Computed values

The (11-20) surface of Sn2SeTe in R-3m (4.3 Å film) was studied in PBE, where its electron affinity equals 3.70 eV.

The (100) facet of ZnSrPF in P4/nmm, #129 (8.1-Å-thick slab) was studied in PBE, where its electron affinity equals 2.57 eV.

Within revPBE, the (110) facet of YCaAsS in P4/mmm, #123 (8.5-Å-thick slab) is found to have an electron affinity of 3.41 eV.

A free-standing 2D crystal of ZrS₂ in P3̄m1, #164 (1-layer) was studied in HSE06@PBE, where its electron affinity equals 4.84 eV.

A neutral As-on-In antisite defect (As(In)) (next to 1 As and 5 Br) in a sheet of In₂Bi₂As₃Br₃ (20-atom host supercell) was studied in rVV10 (remark: doubtful), where its electron affinity equals 5.06 eV.

A sheet of HfPtS4 in P2/m (1 layer) was studied in r²SCAN+rVV10 (remark: doubtful: the cell's symmetry or starting geometry may have kept it from a lower structure), where its electron affinity equals 5.26 eV.

Within PBE+D2, a free-standing 2D crystal of As₂S₃ in P1̄, #2 (1-layer) is found to have an electron affinity of 3.46 eV.

The (010) facet of AlRbO₂ in Pna2₁, #33 (11.9-Å-thick slab) was studied in HSE06@PBE, where its electron affinity equals 1.46 eV.

The (110) facet of sinoite (Si₂N₂O) (9.4-Å-thick slab) was studied in PBE, where its electron affinity equals 2.98 eV.

The (112̄0) facet of alpha-alane (AlH₃) (6.7-Å-thick slab) was studied in AM05, where its electron affinity equals 4.23 eV.

Within LAK, the (001) facet of Al₄GeO₈ in C2/m, #12 (22.8-Å-thick slab) is found to have an electron affinity of 3.91 eV.

Within HSE06@PBE, a thin (112̄0)-oriented layer of AlN (approximately 11 Å thick) is found to have an electron affinity of 2.49 eV.

A sheet of InSe in R3m (3 layers) was studied in r²SCAN+D4, where its electron affinity equals 4.52 eV. As measured, InSe (layered, R3m) has an electron affinity of 4.45 eV (few layers).

Within revPBE, the (010) facet of ordered Sc₀.₅Al₀.₅N in C2/m, #12 (4.5-Å-thick slab) is found to have an electron affinity of 3.03 eV.

Within PBE+D3(BJ), the (100) surface of Ga2PAs in Pmn21 (7.9 Å film) is found to have an electron affinity of 3.65 eV.

The (101) facet of Bi₂O₂Se in I4/mmm, #139 (11.1-Å-thick slab) was studied in PBEsol, where its electron affinity equals 3.31 eV.

Within HSE06@PBE, the (110) facet of SnGeSSe in Pmc2₁, #26 (14.6-Å-thick slab) is found to have an electron affinity of 3.74 eV.

Within PBE, the (112̄0) facet of ordered InAs₀.₅Sb₀.₅ in P3m1, #156 (9.0-Å-thick slab) is found to have an electron affinity of 4.02 eV.

Within PBE0@PBE, the (0001) facet of β-Si₃N₄ (5.8-Å-thick slab) is found to have an electron affinity of 2.99 eV. When Si3N4 (amorphous) is measured, the electron affinity is 2.1 eV.

The (010) facet of Ga₂AlLi₃S₃Se₃ in Cm, #8 (16.5-Å-thick slab) was studied in LDA, where its electron affinity equals 4.58 eV.

The (112̄0) facet of ordered Ge₀.₇₅Sn₀.₂₅ in P3m1, #156 (H-terminated 8.3 Å slab) was studied in PBEsol, where its electron affinity equals 3.52 eV.

Within PBE, the (100) surface of tetragonal SrTiO3 in I4/mcm (5.6 Å film) is found to have an electron affinity of 2.34 eV. Experiment gives SrTiO3 (perovskite, Pm-3m) an electron affinity of 4.1 eV (single crystal).

Within PBEsol, the (100) facet of AlIn₂As₃ in I4̄m2, #119 (8.4-Å-thick slab) is found to have an electron affinity of 4.04 eV.

Within HSE06@PBE, the (0001) surface of alpha-quartz SiO2 in P3221 (7.3 Å film) is found to have an electron affinity of 4.34 eV. In experiments on SiO2 (amorphous), the electron affinity is 0.9 eV (298 K).